DFT results

- ordered HgSe0.25S0.75 in Pmn2_1: r2SCAN+rVV10 magnetization M 0.00 μ_B/atom
- Ta7WSi16 in P3121: DFT-PBEsol magnetization M 0.00 μ_B/atom
- Ti2Al3 in C2/m, (11-2) surface: DFT-PBEsol surface formation energy 1.65 J m-2
- CaLaN3 in Cmcm: DFT-r2SCAN K0 92 GPa
- AgMg8Cd7Te16 in P1, (2-10) surface: DFT-r2SCAN surface formation energy 0.29 J m-2
- columbite-type tin dioxide: DFT-r2SCAN average volume per atom 11.9 Å³ per atom [lab value: SnO2 (P42/mnm): volume = 11.97 Å³/atom (diffraction)]
- W2Co3Ru3 in P-6m2: DFT-r2SCAN ΔEf 0.05 eV per atom
- Y5CSe4 in I4/m: DFT-r2SCAN average volume per atom 22.6 Å³ per atom